Calculated properties

crystal	space group	system	method	remark	result	experimental value
Al2 Mo1 W4	R-3m, rhombohedral	-	DFT-PBEsol	-	density of states within about 0.4 eV of the Fermi level 0.731 states/eV per atom; energy of mixing from Al2W5 and Al2Mo5 in the R-3m structure -25.60 meV/atom	-
Cd4 Hg1 S3 Te2	Cm, monoclinic	neutral point defect Hg(Cd) (next to 3 S and 1 Te), 30-atom cell, chemical potentials of the pure elements	PBEsol+D3	doubtful: it includes the strain energy of another functional's geometry	formation energy 0.5 eV	-
Ge1 Si2 Ti2 V1(010) surface	Cmmm, orthorhombic	film 12.8 angstroms in thickness	r2SCAN+rVV10	-	surface energy 1.3 J/m²	-
Mg1 Si1 Yb1	Pnma, orthorhombic	-	r2SCAN+rVV10	-	density of states within about 0.4 eV of the Fermi level 4.778 states/eV per atom	-
Ca2 Pt4 Sn1 Zn3	P-4m2, tetragonal	point defect Li(Zn) (5-fold site), on 1 of 12 sublattice sites	DFT-PBEsol	-	density of states within about 0.4 eV of the Fermi level 0.371 states/eV per atom	-
Co1 Ni4 Pd1	Cmmm, orthorhombic	-	DFT (r2SCAN)	doubtful: the cell isn't fully relaxed	magnetic moment 0.9 μB per atom	-
Ge11 Sn1	R3, rhombohedral	point defect In(Sn), on 1 of 4 sublattice sites	BEEF-vdW	doubtful: it includes the strain energy of another functional's geometry	substitution energy 0.4 eV	-
Cu3Au-type PtNi3	-	point defect Au(Pt), on 1 of 8 sublattice sites	DFT (r2SCAN)	-	lattice constant a 3.631 Å; mean distance from the doped site to its 12 nearest neighbours 2.592 Å; change in volume per atom 0.596 %	-
orthorhombic FeSi2	-	-	r2SCAN+rVV10	-	calculated widest gap near the Fermi level 0.971 eV; calculated gap between filled and empty levels 0.971 eV	band gap 0.81 eV (beta (orthorhombic), single crystal, 4 K, optical transmission)
C1 N3 Nb2 Ti2(010) surface	C2/m, monoclinic	film 7.6 angstroms in thickness	r2SCAN+SOC	-	density of states within about 0.2 eV of the Fermi level 0.408 states/eV per atom	-
ordered In0.25Al0.75P(010) surface	Cm, monoclinic	film 5.9 angstroms in thickness	PET-OMat-S (machine-learned potential)	-	surface energy 0.7 J/m²	-
Cl4 Hg1 In2 Pb1	C2/m, monoclinic	-	DFT-PBEsol	doubtful: it relaxed to a cell whose proportions differ from the given one's by over 8%	bulk modulus 21 GPa	-
As2 Ca1	Pnma, orthorhombic	-	DFT (LDA)	-	volume 21 Å³ per atom	-
Bi2 I2 S1 Te1	Pm, monoclinic	2D sheet, 3 layers thick	DFT (LDA)	-	electron effective mass 0.22 electron masses	-
Ag3 Sb1 Se3	R-3, rhombohedral	point defect Bi(Sb), on 1 of 4 sublattice sites	PET-OMAD-S+D3(BJ) (machine-learned potential)	doubtful: it relaxed to a cell whose proportions differ from the given one's by over 8%	substitution energy -0.4 eV	-
Ba2 Bi2 Zn1	C2/c, monoclinic	point defect Sb(Zn), on 1 of 6 sublattice sites	r2SCAN+D3(BJ)	-	net spin moment of the cell 1 μB; largest spin moment on one atom 0.220 μB	-